DFT results

| Crystal | Space group | Case | observed | Theory | Remark | Result |
|---|---|---|---|---|---|---|
| zinc-blende HgSe | F-43m | -1.2% biaxial strain in the (111) plane | unstrained HgSe (F-43m): a = 6.08 Å; unstrained HgSe (sphalerite, F-43m): density = 8.25 g/cm³ | DFT-PBE | - | a 6.231 angstrom; ρ_calc 7.677 g/cm3; mean nearest-neighbour (NN) spacing 2.698 angstrom; distance from mercury to the closest atom in its first coordination shell 2.698 angstrom; largest Hg–ligand distance in the first coordination shell 2.701 angstrom; strain along the (111) plane normal 0.995 % |
| Sr2ZrMnO6 | Fm-3m | - | - | PBE+U | - | highest spin moment of any atom 3.010 μB |
| Pb3Ge5 | Cm | at the lattice parameters of Sn3Ge5 | - | DFT-PBEsol | - | mean nearest-neighbour (NN) spacing 2.734 angstrom; average distance from the Pb site to its 4 nearest neighbors 3.036 angstrom |
| ScAlO3 | R3m | -2% axial strain in the [11-20] direction | unstrained ScAlO3 (Pnma): volume = 9.30 Å³/atom (293 K, diffraction) | rev-vdW-DF2 | - | cell volume per atom 10.4 Å3/atom |
| Al2PAs | P-4m2 | under +3% shear between [001] and [110] | - | GW (G0W0 from PBE) | - | calculated energy band gap 2.00 eV |
| RbIF2 | R-3m | - | - | DFT-PBEsol | - | calculated minimum direct energy gap 2.659 eV |
| PtCuGe2 | Pnnm | - | - | DFT-r2SCAN | - | density of states within about 0.2 eV of the Fermi energy 0.316 states/eV per atom |
| K3TaNb2O9 | Cm | +3% biaxial strain in the (001) plane | - | DFT-r2SCAN | - | calculated energy band gap 2.73 eV |
| Zn4TeSe3 | R3m | - | - | PBE+U | - | cell volume per atom 24.7 Å3/atom |
| AlBNP | P-6m2 | -2.4% biaxial strain in (0001), no Poisson relaxation | - | DFT-r2SCAN | - | calculated minimum direct energy gap 1.131 eV |
| wurtzite GaN | P63mc | - | - | DFT-PBE | - | min. optical phonon freq. at Γ (imag. as negative) 136.5 1/cm |
| InTe | Fm-3m | - | volume = 29.22 Å³/atom (diffraction) | DFT-r2SCAN | - | cell volume per atom 30.1 Å3/atom |
| Ba2LaRuO6 | P-1 | at 5 GPa | Ba2LaRuO6 (P-1) at ambient pressure: ordered moment = 1.96 μB (powder, for Ru, neutron diffraction) | DFT-PBE | - | highest spin moment of any atom 1.982 μB; ΔH relative to R-3 -0.040 meV atom⁻¹ |
| Li4NbO4 | I4/m | biaxially strained by +0.5% in the (001) plane | - | DFT-PBEsol | doubtful: the k-mesh, or the interpolation on it, may be too coarse | density of states within about 0.2 eV of the Fermi energy 0.030 states/eV per atom |
| Mg2ZrTiO6 | Fm-3m | - | - | DFT-PBEsol | - | min. optical phonon freq. at Γ (imag. as negative) -307.6 1/cm; birefringence (ne − no) 0.000 |
| SrNbO3 | Pm-3m | - | - | DFT-PBEsol | without LO-TO splitting | highest phonon wavenumber at q = 0 (without LO–TO splitting) 618 1/cm |
| Nb3MoRu5Co3 | Pmm2 | +1% axial strain in the [001] direction | - | MACE-MPA-0 (machine-learned potential) | - | cell volume per atom 14.3 Å3/atom |
| WMoIrO9 | P4mm | - | - | DFT-PBEsol | - | E_f -1.53 eV/atom |
| rutile HfO2 | - | - | HfO2 (monoclinic, P21/c): band gap = 5.7 eV | DFT-PBEsol | - | calculated energy band gap 3.78 eV |
| 4H-SiC | - | under an applied pressure of 7.5 GPa | SiC (R3m) at ambient pressure: volume = 10.35 Å³/atom (diffraction) | DFT-r2SCAN | - | cell volume per atom 10.0 Å3/atom |
| LaY2LuO6 | P3m1 | - | - | WC | doubtful | hole eff. mass (directional harmonic avg.) 1.297 m₀ |
| HfWTi2O8 | Pm | - | - | DFT-PBE | doubtful: it includes the strain energy of another functional's geometry | E_f -2.78 eV/atom |
| MnFe2Co | Pmmm | - | - | MEAM (force field) | - | B0 185 GPa |
| zinc-blende SiGe | F-43m | +2.25% shear strain between [110] and [001] | Si0.5Ge0.5 (alloy, amorphous): optical gap = 1.45 eV (film, hydrogenated a-Si,Ge:H, about 50 at.% Ge, glow discharge, Tauc plot) | GFN1-xTB (tight binding) | - | calculated energy band gap 0.26 eV |